DFT results

With revPBE, we obtain for ordered In1.5Ga0.5O3 (No. 146) (remark: doubtful: it includes the strain energy of another functional's geometry) a mixing enthalpy with respect to R-3c Ga2O3 and R-3c In2O3 of 20.19 meV per atom.
Calculations on CoPdNi (No. 107) with PBE yield a calculated electronic band gap of 0.00 eV.
Calculations on the (001) surface of rock-salt AgCl (Fm-3m) (10.9 Å film) with PET-MAD-S 1.6+D3(BJ) (machine-learned potential) yield a γ_surf of 0.36 J/m2.
With r²SCAN+D3(BJ), we obtain for a freestanding sheet of SnSSe (No. 8) (layer number N = 1) a calculated electronic band gap of 1.24 eV. Experiment gives SnSSe (alloy, P-3m1) a band gap of 1.59 eV (nanostructure, diffuse reflectance).
With PBE, we obtain for Y2O2BrCl (No. 99) (remark: doubtful: the cell and its end members may not have kept one structure) a mixing enthalpy with respect to P4/nmm YOCl and P4/nmm YOBr of 3.130 meV per atom.
With HSE06, we obtain for the (11-20) surface plane of ordered SnS0.5Se0.5 (No. 166) (film 6.2 angstroms in thickness) (remark: doubtful: the step to a band edge, which was taken from another method's bands, may not hold here) a calculated electronic band gap of 0.00 eV.
Calculations on a freestanding sheet of Sn3S2Se3Te (No. 8) (layer number N = 1) with PET-OMAD-S (machine-learned potential) (remark: doubtful: it includes the strain energy of another functional's geometry) yield a heat of formation of -0.31 eV atom⁻¹.
Calculations on the (100) surface plane of HfMoO5 (No. 31) (film 9.6 angstroms in thickness) with PBEsol yield a nearest-neighbor distance averaged over all atoms of 1.859 angstrom, a film thickness t from the outermost nuclear positions of 9.703 angstrom and a minimum interatomic distance of 1.683 angstrom.
With HSE06@PBE, we obtain for magnesium metasilicate perovskite a calculated electronic band gap of 8.15 eV. In experiments on MgSiO3 (enstatite, Pbca), the band gap is 8.8 eV (300 K, normal-incidence specular reflectance).
Calculations on the (100) surface plane of Mo2Re (No. 69) (film 6.2 angstroms in thickness) with PBEsol yield a nearest-neighbor distance averaged over all atoms of 2.530 angstrom, a film thickness t from the outermost nuclear positions of 4.404 angstrom and a minimum interatomic distance of 2.514 angstrom.
With PBEsol, we obtain for the (110) surface plane of zirconium orthosilicate (ZrSiO4) (No. 141) (film 4.7 angstroms in thickness) an ionization energy of 7.80 eV.
With PBE, we obtain for the (11-20) surface plane of LiCuSn2 (No. 164) (film 4.2 angstroms in thickness) a nearest-neighbor distance averaged over all atoms of 2.581 angstrom, a film thickness t from the outermost nuclear positions of 2.616 angstrom and a minimum interatomic distance of 2.523 angstrom.
With PBEsol, we obtain for Al2Ga2PBi2Sb (No. 5) a mean nearest-neighbour (NN) distance of gallium for a coordination number of 4 of 2.623 angstrom and a mean nearest-neighbour (NN) distance of aluminum for a coordination number of 4 of 2.632 angstrom.
Calculations on Al substituting for Si (site 2 of 2) in WSiC2 (P3m1) (1 in 8) with PBE yield a substitution energy E_sub of 0.49 eV.
With LDA, we obtain for Nb6AlSn (Pm-3) (remark: doubtful: the cell and its end members may not have kept one structure) a mixing enthalpy with respect to Pm-3n Nb3Al and Pm-3n Nb3Sn of 2.042 meV per atom.
Calculations on oxygen-site phosphorus (PO) (next to 1 W) in ordered Mo0.5W0.5O3 (No. 99) (8.33% P doping, +1.5% biaxial strain in the (001) plane) with r²SCAN (remark: doubtful: the moment doesn't fit the electron count, so bands are partly filled on this k-mesh) yield a calculated max. energy gap near EF of 0.251 eV and a calculated energy gap between occupied and unoccupied states of 0.000 eV.